Computed values

Task: estimate the GGA-PBE result for Hf2TiMoN4 [R3m] (+2.25% biaxial strain in the (11-20) plane).
Answer: cell length c 31.12 Å, density ρ 10.43 g/cc, ⟨dNN⟩ 2.198 Å, minimum first-shell distance around Mo 2.205 Å, longest Mo bond length in the first coordination shell 2.283 Å and (112̄0) out-of-plane strain -1.717 %

Task: estimate the GGA-PBEsol result for In2Fe2CSe [P4mm] (+1.6% biaxial strain in the (001) plane) (remark: doubtful).
Answer: cell length c 7.994 Å and longest In bond length in the first coordination shell 3.683 Å

Task: estimate the r²SCAN result for Al₂NP [R3m] (-0.5% [11̄00] uniaxial strain).
Answer: cell length c 17.36 Å, density ρ 2.750 g/cc, ⟨dNN⟩ 2.022 Å, minimum first-shell distance around P 2.242 Å, longest P bond length in the first coordination shell 2.336 Å and average lateral strain 0.120 %

Task: estimate the GGA-PBEsol result for BiAlO3 [R-3] (at 4.5 GPa) (remark: doubtful).
Answer: cell length c 17.47 Å

Task: estimate the DFT-LDA result for MoCoAl10 [R-3] (-1% uniaxial strain along [1-100]).
Answer: cell length c 25.72 Å, density ρ 4.060 g/cc, ⟨dNN⟩ 2.637 Å, minimum first-shell distance around Mo 2.694 Å, longest Mo bond length in the first coordination shell 2.806 Å and average lateral strain 0.326 %

Task: estimate the GGA-PBEsol result for K₂ZrWO₆ [P4/mmm] (under biaxial strain of -1.6% in the (100) plane).
Answer: cell length c 8.021 Å, density ρ 5.815 g/cc, ⟨dNN⟩ 2.107 Å, minimum first-shell distance around O 1.854 Å, longest O bond length in the first coordination shell 2.022 Å and (100) out-of-plane strain 0.558 %

Q: What does GGA-PBE give for FeCoNi [I4mm] (under biaxial strain of +2% in the (100) plane)?
A: The cell length c is 11.04 Å, the density ρ is 8.374 g/cc, the ⟨dNN⟩ is 2.452 Å, the minimum first-shell distance around Fe is 2.452 Å, the longest Fe bond length in the first coordination shell is 2.580 Å and the (100) out-of-plane strain is -1.517 %.

Q: What does GGA-PBEsol give for FeRu [P4/mmm] (-1% [100] uniaxial strain) (remark: doubtful)?
A: The cell length c is 3.562 Å, the density ρ is 11.18 g/cc, the ⟨dNN⟩ is 2.538 Å, the minimum first-shell distance around Fe is 2.538 Å, the longest Fe bond length in the first coordination shell is 2.571 Å and the average lateral strain is 0.251 %.

Q: What does rev-vdW-DF2 give for AuAlS₂ [P4/mmm] (under biaxial strain of -1% in the (010) plane)?
A: The cell length c is 5.065 Å, the density ρ is 6.903 g/cc, the ⟨dNN⟩ is 2.532 Å, the minimum first-shell distance around Au is 2.532 Å, the longest Au bond length in the first coordination shell is 2.616 Å and the (010) out-of-plane strain is 1.043 %.

Task: estimate the GGA-PBEsol result for Au6CdZrSe6 [R3] (at 2 GPa) (remark: doubtful).
Answer: cell length c 19.51 Å and longest Zr bond length in the first coordination shell 3.002 Å

Task: estimate the GGA-PBE result for RbO₃Br [R3m] (remark: doubtful).
Answer: cell length c 8.686 Å
In the lab, it shows a = 6.2, c = 8.12 Å (G0_7 type).

Q: What does GGA-PBEsol give for α-cristobalite germanium dioxide (remark: doubtful)?
A: The cell length c is 7.185 Å.
In the lab, it shows a = 4.99, c = 7.06 Å (α-cristobalite type).

Task: estimate the GGA-PBEsol result for RuRhNi [I4mm] (remark: doubtful).
Answer: cell length c 10.77 Å

Q: What does GGA-PBE give for SnCd2Se3 [I4/mmm] (+2.4% biaxial strain in the (100) plane)?
A: The cell length c is 17.86 Å, the density ρ is 6.254 g/cc, the ⟨dNN⟩ is 2.905 Å, the minimum first-shell distance around Se is 2.888 Å, the longest Se bond length in the first coordination shell is 3.024 Å and the (100) out-of-plane strain is -2.087 %.

Task: estimate the rVV10 result for ZnGe₂HfO₅ [P3m1] (remark: doubtful).
Answer: cell length c 14.97 Å

Q: What does GGA-PBEsol give for Cs₃RbClI₃ [R3̄m] (under biaxial strain of -1% in the (101̄0) plane)?
A: The cell length c is 7.612 Å, the density ρ is 4.476 g/cc, the ⟨dNN⟩ is 3.762 Å, the minimum first-shell distance around Cl is 3.762 Å, the longest Cl bond length in the first coordination shell is 3.811 Å and the (101̄0) out-of-plane strain is 0.760 %.

Task: estimate the r²SCAN result for Sr₂IrVO₆ [I4/m] (under biaxial strain of +1% in the (110) plane).
Answer: cell length c 7.928 Å, density ρ 7.150 g/cc, ⟨dNN⟩ 2.045 Å, minimum first-shell distance around Ir 2.015 Å, longest Ir bond length in the first coordination shell 2.046 Å and (110) out-of-plane strain -0.860 %

Task: estimate the GGA-PBEsol result for Mg₂Pt₃O₈ [R3̄m] (under biaxial strain of +3% in the (101̄0) plane).
Answer: cell length c 14.95 Å, density ρ 8.005 g/cc, ⟨dNN⟩ 2.042 Å, minimum first-shell distance around O 2.000 Å, longest O bond length in the first coordination shell 2.265 Å and (101̄0) out-of-plane strain -2.167 %

Q: What does GGA-PBE give for BaAl4 [I4/mmm] (-4.5% biaxial strain in the (100) plane)?
A: The cell length c is 10.82 Å, the density ρ is 3.635 g/cc, the ⟨dNN⟩ is 2.777 Å, the minimum first-shell distance around Ba is 3.438 Å, the longest Ba bond length in the first coordination shell is 3.633 Å and the (100) out-of-plane strain is 3.409 %.
As measured, unstrained BaAl4 (I4/mmm) has a density of 3.54 g/cm³ (X-ray density). As measured, unstrained BaAl4 (body-centred tetragonal BaAl4 type, I4/mmm) has a = 4.566, c = 11.278 Å.

Q: What does GGA-PBEsol give for InAlO₃ [R3c] (under biaxial strain of +0.5% in the (112̄0) plane)?
A: The cell length c is 13.41 Å, the density ρ is 6.130 g/cc, the ⟨dNN⟩ is 1.937 Å, the minimum first-shell distance around O is 1.891 Å, the longest O bond length in the first coordination shell is 2.289 Å and the (112̄0) out-of-plane strain is -0.331 %.

Task: estimate the GGA-PBEsol result for lanthanum copper oxyselenide [P4/nmm] (-1% [100] uniaxial strain).
Answer: cell length c 8.690 Å, density ρ 7.109 g/cc, ⟨dNN⟩ 2.411 Å, minimum first-shell distance around Cu 2.476 Å, longest Cu bond length in the first coordination shell 2.487 Å and average lateral strain 0.321 %
In experiments on unstrained LaCuOSe (P4/nmm), a = 4.067, c = 8.797 Å (diffraction).

Q: What does GGA-PBEsol give for Hf₂GeSiO₈ [I4̄] (under biaxial strain of -2.4% in the (110) plane)?
A: The cell length c is 10.15 Å, the density ρ is 8.407 g/cc, the ⟨dNN⟩ is 1.776 Å, the minimum first-shell distance around Ge is 1.762 Å, the longest Ge bond length in the first coordination shell is 1.770 Å and the (110) out-of-plane strain is 2.214 %.

Task: estimate the GGA-PBEsol result for Sr₂PbTiO₆ [P4mm] (+1% [100] uniaxial strain).
Answer: cell length c 8.951 Å, density ρ 6.248 g/cc, ⟨dNN⟩ 2.097 Å, minimum first-shell distance around O 1.749 Å and longest O bond length in the first coordination shell 2.105 Å

Q: What does GGA-PBEsol give for PtRu₃ [R3̄m] (-1.5% [11̄00] uniaxial strain)?
A: The cell length c is 26.56 Å, the density ρ is 15.14 g/cc, the ⟨dNN⟩ is 2.635 Å, the minimum first-shell distance around Pt is 2.657 Å, the longest Pt bond length in the first coordination shell is 2.767 Å and the average lateral strain is 0.380 %.

Q: What does GGA-PBEsol give for Ba₂SbNbSe₆ [P3̄m1] (remark: doubtful)?
A: The cell length c is 6.684 Å.

Task: estimate the GGA-PBE result for ThCr2Si2-type PrCo2Si2 [I4/mmm] (-1.6% biaxial strain in the (001) plane) (remark: doubtful: the cells may be in different spin or electronic states, so their differences needn't come from the stated change).
Answer: cell length c 9.950 Å, density ρ 6.963 g/cc and (001) out-of-plane strain -0.848 %

Q: What does r²SCAN give for Mg₃Cd₃SeTe₅ [P3m1] (under biaxial strain of +2.4% in the (101̄0) plane)?
A: The cell length c is 22.80 Å, the density ρ is 4.569 g/cc, the ⟨dNN⟩ is 2.771 Å, the minimum first-shell distance around Cd is 2.731 Å, the longest Cd bond length in the first coordination shell is 2.876 Å and the (101̄0) out-of-plane strain is -2.364 %.

Q: What does GGA-PBEsol give for Ba2PCl [R-3m] (+0.8% uniaxial strain along [11-20])?
A: The cell length c is 22.25 Å, the density ρ is 4.162 g/cc, the ⟨dNN⟩ is 3.186 Å, the minimum first-shell distance around Ba is 3.136 Å, the longest Ba bond length in the first coordination shell is 3.350 Å and the average lateral strain is -0.255 %.
Experiment gives unstrained Ba2PCl (R-3m) a = 4.631, c = 22.71 Å (diffraction). Experiment gives unstrained Ba2PCl (anti-α-NaFeO2 type, R-3m) a density of 4.01 g/cm³.

Task: estimate the r²SCAN result for PdPtSbI [P3m1] (remark: doubtful).
Answer: cell length c 6.320 Å

Task: estimate the GGA-PBE result for MgGa2SiO6 [P-6m2] (remark: doubtful).
Answer: cell length c 11.86 Å

Q: What does GGA-PBE give for AuCuIn [P3m1] (remark: doubtful)?
A: The cell length c is 3.112 Å.

Q: What does GGA-PBE give for NiPb₃P₄ [I4̄2m] (under biaxial strain of +2% in the (100) plane)?
A: The cell length c is 12.15 Å, the density ρ is 6.291 g/cc, the ⟨dNN⟩ is 2.398 Å, the minimum first-shell distance around Pb is 2.727 Å, the longest Pb bond length in the first coordination shell is 2.756 Å and the (100) out-of-plane strain is -2.423 %.